DFT results

PBEsol predicts that indium(I) iodide (P6_3/mmc) has a computed direct band gap of 0.490 eV.

PBEsol on HSE06 bands + SOC gives GaYN2 (P-4m2) a directionally averaged hole mobility at 300 K of 38.94 cm2/V·s, a 300 K ab-plane hole mobility μ_h of 28.87 cm2/V·s and a c-axis μ_p at 300 K of 59.08 cm2/V·s.

PBE gives HfSiC2 (P3m1) (on the lattice of TiSiC2) a computed electronic band gap of 1.05 eV.

PET-OMat-S (machine-learned potential) gives LiAlGe (P4/nmm) a mean atomic volume of 18.4 Å^3/atom. Experimentally, LiAlGe (F-43m) has a volume of 17.81 Å³/atom (293 K, diffraction).

PBEsol gives cubic perovskite rubidium magnesium fluoride (Pm-3m) a length of lattice vector a of 4.055 Å, a density of 4.154 g/cm³, a nearest-neighbor distance averaged over all atoms of 2.195 Å and an average nearest-neighbor distance around Rb (CN = 12) of 2.867 Å.

PBEsol on HSE06 bands + SOC gives half-Heusler HfPtGe (F-43m) a mean mobility of electrons over crystal directions at 300 K of 67.03 cm2/V·s, an electron mobility μ_e in the loading direction at T = 300 K of 67.03 cm2/V·s, an electron mobility μ_e at 300 K averaged over directions normal to the stress axis of 67.03 cm2/V·s, a directionally averaged hole mobility at 300 K of 194.2 cm2/V·s, a hole mobility along the stress direction at 300 K of 194.2 cm2/V·s and a μ_p (⊥ stress, avg., 300 K) of 194.2 cm2/V·s.

LDA gives VNb3N4 (P-6m2) (keeping the VW3N4 lattice) a DOS within ~0.2 eV of E_F of 0.132 states/eV per atom.

MACE-MPA-0 (machine-learned potential) gives ZrTaGe2 (P4/mmm) a mean atomic volume of 18.9 Å^3/atom.

PET-OMAD-S (machine-learned potential) predicts that ZrPd2 (I4/mmm) has a mean atomic volume of 16.7 Å^3/atom.

PET-OMat-S (machine-learned potential) predicts that δ′-LiAl3 (Pm-3m) has a bulk modulus K of 57 GPa.

r²SCAN predicts that calcite lutetium borate has a mean atomic volume of 11.3 Å^3/atom. Measurements on it find a volume of 11.31 Å³/atom (diffraction).

r²SCAN+rVV10 gives B2 YIn a DOS within ~0.2 eV of E_F of 0.464 states/eV per atom and a mean magnitude of the group velocity on the Fermi surface of 4.807 10⁵ m/s.